Calculated properties

Within PBE, V$_4$Co$_4$SnSi$_3$ in P-43m, cubic is found to have a calculated band gap of 0.52 eV.
Within r2SCAN+D3(BJ), YTlO$_3$ in R32, rhombohedral is found to have a hole mass (harmonic mean over directions) of 1.855 m_e, a shear modulus (Hill average) of 43.87 GPa, a Young's modulus (Hill average) of 119.4 GPa, an elastic constant C11 of 233.0 GPa and an elastic constant C12 of 136.3 GPa.
ordered In$_{0.5}$Ga$_{0.5}$N in R3m, rhombohedral was studied in PBE+D3(BJ), where its volume equals 13.8 Å³ per atom.
Measurements on unstrained SiC (3C, F-43m) find an electronic permittivity of 6.52 (index squared extrapolated to zero photon energy, refractive index extrapolation) and a refractive index of 2.6916 (at 498 nm). Measurements on unstrained SiC (6-layer polytype, P63mc) find a size of the birefringence of 0.043 (at 589 nm, Thibault's sodium-light value). Within RPBE, 3C-silicon carbide (+3% biaxial strain in the (111) plane) is found to have a lowest optical phonon at the zone centre (negative if imaginary) of 706.2 cm⁻¹, a mean electronic relative permittivity of 7.232, a long-wavelength refractive index (mean over directions) of 2.689 and a birefringence (extraordinary less ordinary index) of -0.060.
Within SevenNet-l3i5 (machine-learned potential), nickel in I4/mmm, tetragonal (remark: doubtful: the cell is unstable against strain in DFT) is found to have an elastic constant C11 of 171.9 GPa, an elastic constant C12 of 244.4 GPa, an elastic constant C13 of 190.9 GPa, an elastic constant C33 of 276.2 GPa and an elastic constant C44 of 125.3 GPa.
Within PET-OMAD-S (machine-learned potential), Ga$_2$AlNAs$_2$ in I-4m2, tetragonal is found to have a lowest optical phonon at the zone centre (negative if imaginary) of 72.64 cm⁻¹.
Measurements on NaO4I (I41/a) find a formation enthalpy of -429.28 kJ/mol (298 K). scheelite-type NaO$_4$I was studied in SevenNet-0 (machine-learned potential), where its formation energy equals -0.71 eV per atom.
Within PBEsol, Ru$_3$Ir in Imm2, orthorhombic (+0.8% biaxial strain in the (100) plane) is found to have a density of states within about 0.2 eV of the Fermi level of 0.804 states/eV per atom, a mean Fermi velocity of 5.958 10⁵ m/s, an energy relative to the unstrained cell of 3.988 meV/atom and a mean in-plane stress, positive in tension of 5.884 GPa.